First-principles data

r2SCAN+D3(BJ) run on tetradymite-type Sb2SeTe2, +2.25% uniaxial strain along [11-20] finished: calculated band gap = 0.00 eV [measured: unstrained Sb2SeTe2 (R-3m): band gap = 0.34 eV (296 K, optical transmission)]
DFT-PBEsol run on magnesium sulfide (MgS) [F-43m] finished: mean electronic relative permittivity = 4.149, long-wavelength refractive index (mean over directions) = 2.037, birefringence (extraordinary less ordinary index) = 0.000 [measured: MgS (B1, Fm-3m): refractive index = 2.271 (at 589 nm); MgS (rock-salt, Fm-3m): electronic permittivity = 5.11]
DFT-PBEsol run on Zn4OsN4 [P-43m] finished: density = 7.485 g/cm³, mean distance to the nearest neighbour = 2.021 Å, lattice constant a = 4.830 Å, mean distance from the Zn site to its first shell of neighbours = 2.265 Å
DFT-PBE run on SnGeInSb3Te8 [Pm] finished: formation energy = -0.06 eV/atom
DFT-PBEsol run on ordered Ga0.5Al0.5N [P3m1] finished: energy relative to the Cm structure = 2.29 meV/atom
DFT-PBE run on MgZnSn2O6 [R3], +3% biaxial strain in the (11-20) plane, other dimensions held finished: electron effective mass = 0.21 m_e
DFT-PBEsol run on NaCl-type holmium bismuthide, +1.5% shear strain between [110] and [001] (remark: doubtful) finished: density of states within about 0.2 eV of the Fermi level = 1.909 states/eV per atom, mean Fermi velocity = 1.413 10⁵ m/s, spin polarisation near the Fermi level = -80.07 %, energy relative to the unstrained cell = -14.07 meV/atom
DFT-PBE run on zincblende gallium bismuthide (remark: without LO-TO splitting) finished: highest zone-center phonon = 169 cm-1
revPBE run on NiHf2 [Fm-3m] finished: density of states within about 0.2 eV of the Fermi level = 1.536 states/eV per atom
GFN1-xTB (tight binding) run on Ga6AlN7 [C2/m], +1% biaxial strain in the (100) plane (remark: doubtful: it relaxed to a cell whose proportions differ from the given one's by over 8%) finished: volume = 11.5 Å³/atom
DFT (r2SCAN) run on MgSiO3 [R3c], +2.4% biaxial strain in the (0001) plane, other dimensions held finished: hole mass (harmonic mean over directions) = 1.862 m_e
r2SCAN+D3(BJ) run on Ti2ZrS6 [P-3m1], on the lattice of Hf2ZrS6 finished: mean distance to the nearest neighbour = 2.504 Å, mean distance from the Ti site to its 6 nearest neighbours = 2.477 Å
Stillinger-Weber (force field) run on Cd5HgTe6 [P3m1] finished: shear modulus (Hill average) = 18.92 GPa, Young's modulus (Hill average) = 49.44 GPa, elastic constant C11 = 70.01 GPa, elastic constant C12 = 30.13 GPa, elastic constant C13 = 27.61 GPa, elastic constant C33 = 72.44 GPa
DFT-PBE run on In2GaS3 [Immm], +1.5% biaxial strain in the (001) plane finished: density of states within about 0.2 eV of the Fermi level = 0.310 states/eV per atom, energy relative to the unstrained cell = 2.456 meV/atom, mean in-plane stress, positive in tension = 1.280 GPa
MACE-MPA-0+D3(BJ) (machine-learned potential) run on CsBiZr2O6 [P4/mmm] finished: formation energy = -2.65 eV/atom
DFT-PBE run on Ag3VO4 [C2/c], +1.5% biaxial strain in the (001) plane finished: calculated smallest direct gap = 1.159 eV
DFT-PBEsol run on CsRbSnClI5 [Imm2] finished: volume = 41.1 Å³/atom
rSCAN run on MnFePtCo [Pmmm], +1% biaxial strain in the (100) plane (remark: doubtful: it relaxed to a cell whose proportions differ from the given one's by over 8%) finished: volume = 13.3 Å³/atom
MACE-MPA-0 (machine-learned potential) run on ordered InP0.5As0.5 [R-3m] finished: shear modulus (Hill average) = 30.36 GPa, Young's modulus (Hill average) = 79.64 GPa, elastic constant C11 = 110.0 GPa, elastic constant C12 = 48.73 GPa, elastic constant C13 = 54.09 GPa, elastic constant C33 = 100.3 GPa
DFT-PBEsol run on W2MoGe3Si3 [Cm], +0.75% uniaxial strain along [001] finished: density of states within about 0.2 eV of the Fermi level = 0.152 states/eV per atom, energy relative to the unstrained cell = 1.027 meV/atom, uniaxial stress, positive in tension = 3.135 GPa
SCAN run on copper tungsten sulfide (Cu2WS4) [P-42m], +3% biaxial strain in the (001) plane finished: calculated smallest direct gap = 1.781 eV
DFT-PBEsol run on SnCdSSe, two-dimensional crystal finished: electron affinity = 3.74 eV
DFT-PBE run on Sr2TiPbO6 [Amm2] finished: longest distance from Sr to its first shell of neighbours = 3.020 Å
DFT-PBEsol run on InGaO3 [R3c] finished: lowest optical phonon at the zone centre (negative if imaginary) = 133.7 cm⁻¹, mean electronic relative permittivity = 4.782, long-wavelength refractive index (mean over directions) = 2.187
PET-OMat-S (machine-learned potential) run on WNi2Al [Fm-3m], on the lattice of TiNi2Al finished: shear modulus (Hill average) = 44.74 GPa, Young's modulus (Hill average) = 125.7 GPa, elastic constant C11 = 236.4 GPa, elastic constant C12 = 210.3 GPa, elastic constant C44 = 95.32 GPa, Poisson's ratio (Hill average) = 0.404
DFT-PBEsol run on KBiTe2 [R-3m] finished: calculated band gap = 1.00 eV
DFT-PBEsol run on ordered Zr0.75Hf0.25O2 [P-4m2], +2% biaxial strain in the (001) plane finished: lattice constant a = 3.649 Å, lattice constant c = 10.25 Å, density = 7.056 g/cm³, mean distance to the nearest neighbour = 2.091 Å, shortest distance from Zr to its first shell of neighbours = 2.093 Å, longest distance from Zr to its first shell of neighbours = 2.094 Å
DFT (LDA) run on ZrTiN2O [Cc] finished: calculated smallest direct gap = 1.762 eV
PBE+D3(BJ) run on ScSb3Se2Te4 [R3m] finished: volume = 29.1 Å³/atom
DFT-PBE run on Mn3C [Cmcm], at 6 GPa (remark: doubtful) finished: lattice constant a = 2.608 Å, lattice constant b = 8.261 Å, lattice constant c = 6.644 Å, density = 8.204 g/cm³, mean distance to the nearest neighbour = 1.976 Å, mean distance from the Mn site to its 2 nearest neighbours = 1.976 Å [measured: Mn3C (Pnma) at ambient pressure: density = 7.53 g/cm³ (X-ray)]
DFT (LDA) run on C3Si5 [Cm], at 8 GPa finished: density of states within about 0.2 eV of the Fermi level = 0.303 states/eV per atom
optB88-vdW run on MoRu2Al [Fm-3m], on the lattice of NbRu2Al finished: density of states within about 0.2 eV of the Fermi level = 1.047 states/eV per atom, mean Fermi velocity = 2.233 10⁵ m/s, shear modulus (Hill average) = 60.73 GPa, Young's modulus (Hill average) = 166.2 GPa, elastic constant C11 = 257.1 GPa, elastic constant C12 = 186.1 GPa